Calculated properties

Crystal & Space group & Case & Method & Remark & Result & lab value \\
\hline
monoclinic Ga$_3$GeCN$_3$ & Pm & on the lattice of Ga3SiCN3 & r2SCAN+D3(BJ)-ATM & without LO-TO splitting & highest-frequency Γ mode without LO–TO splitting 801 cm⁻¹ & - \\
EuOH & R-3m & -1.5% biaxial strain in the (0001) plane & r²SCAN & - & largest local magnetic moment (spin contribution) 6.065 μB; energy difference ΔE with respect to the unstrained lattice 4.553 meV/atom; ⟨σ$_∥$⟩ (tension positive) -3.699 GPa & - \\
trigonal Nb$_2$Ru & P$\bar{3}$m1 & on the lattice of Hf2Ru & LDA & - & DOS near E$_F$ (about ±0.2 eV) 0.566 states/eV per atom & - \\
cubic RbCsHgTe & F$\bar{4}$3m & - & r²SCAN & - & volume per atom 43.0 A^3/atom & - \\
rhombohedral BaCaAsBr & R$\bar{3}$m & on the lattice of BaCaSbBr & HSE06 & - & calculated minimum direct energy gap 2.627 eV & - \\
orthorhombic Rb$_2$Cu$_2$SSe & Amm2 & - & PBEsol & - & electron band mass 0.35 m₀ & - \\
8H-SiC & P6$_3$mc & +3% uniaxial strain along [1-100], other dimensions held & r2SCAN+D3(BJ)-ATM & - & softest optical mode frequency at q = 0 (negative if unstable) 113.4 cm⁻¹; mean clamped-ion dielectric constant 6.662; zero-frequency electronic refractive index (directional average) 2.581 & unstrained SiC (wurtzite, P63mc): refractive index 2.648 (at 589.5 nm); unstrained SiC (α): electronic permittivity 6.7 (from n squared) \\
tetragonal Ta$_6$Mn$_4$CoPd & I4/mmm & - & r²SCAN & - & magnetic moment 0.16 μB/atom & - \\
Ga3Al2P4Sb & R3m & - & r²SCAN & - & ΔE$_f$ -0.50 eV atom⁻¹ & - \\
tetragonal ZrNbSn & I4/mmm & - & MACE-MPA-0 (machine-learned potential) & - & C$_{44}$ 55.18 GPa; isotropic Poisson ratio (VRH) 0.331 & - \\
InGa4Sb5 & I-4m2 & - & r²SCAN & doubtful: the gap is so narrow that the bands may be inverted & harmonic mean of the directional hole effective masses 0.041 m₀ & - \\
rhombohedral GaAl$_3$As$_4$ & R3m & - & SCAN0 & - & calculated minimum direct energy gap 2.896 eV & Ga0.25Al0.75As (alloy, F-43m): smallest direct gap 2.42 eV (300 K, Schottky barrier photoresponse) \\
tetragonal Y$_2$TeSe & P4mm & - & HSE06 & - & volume per atom 26.5 A^3/atom & - \\
CaAlGa3O7 & P1 & +2% uniaxial strain along [010], other dimensions held & PBEsol & - & energy difference ΔE with respect to the unstrained lattice 2.419 meV/atom; σ$_{uniaxial}$ (tensile > 0) 2.899 GPa & - \\
ferroelectric LiNbO$_3$ & - & - & HSE06 & - & softest optical mode frequency at q = 0 (negative if unstable) 154.0 cm⁻¹ & - \\
Mg3Zr2 & R-3m & +3% biaxial strain in the (0001) plane, other dimensions held & LDA (VWN) & - & DOS near E$_F$ (about ±0.2 eV) 0.724 states/eV per atom & - \\
ScInCdAl & Pmmm & - & HSE06 & - & bulk elastic modulus 74 GPa & - \\
BaO4IBr & Aea2 & - & r²SCAN & - & mean bond length at the I site for 2-fold coordination 1.869 Å & - \\
hexagonal LaNiGe & P$\bar{6}$m2 & - & PBEsol & - & resistivity ρ at 300 K 63.8 μΩ cm & - \\
Li3VO4 & I-42m & - & r²SCAN & - & total (electronic + ionic) dielectric constant 6.5 & Li3VO4 (Pmn21): static permittivity 6.65 (powder, microwave dielectric measurement) \\
cubic Nb$_2$CrMn & Fm$\bar{3}$m & - & LDA & - & volume per atom 13.8 A^3/atom & - \\
monoclinic Sr$_2$CaPbS$_4$ & P2/m & - & r²SCAN & - & volume per atom 26.3 A^3/atom & - \\
chi-WCo$_3$ & - & -3% biaxial strain in the (0001) plane & PET-OMat-S (machine-learned potential) & without LO-TO splitting & highest-frequency Γ mode without LO–TO splitting 337 cm⁻¹ & - \\
tetragonal Al$_3$AsSb$_2$ & I$\bar{4}$m2 & +1.5% uniaxial strain along [001] & PBEsol+D3(BJ) & - & volume per atom 26.3 A^3/atom & - \\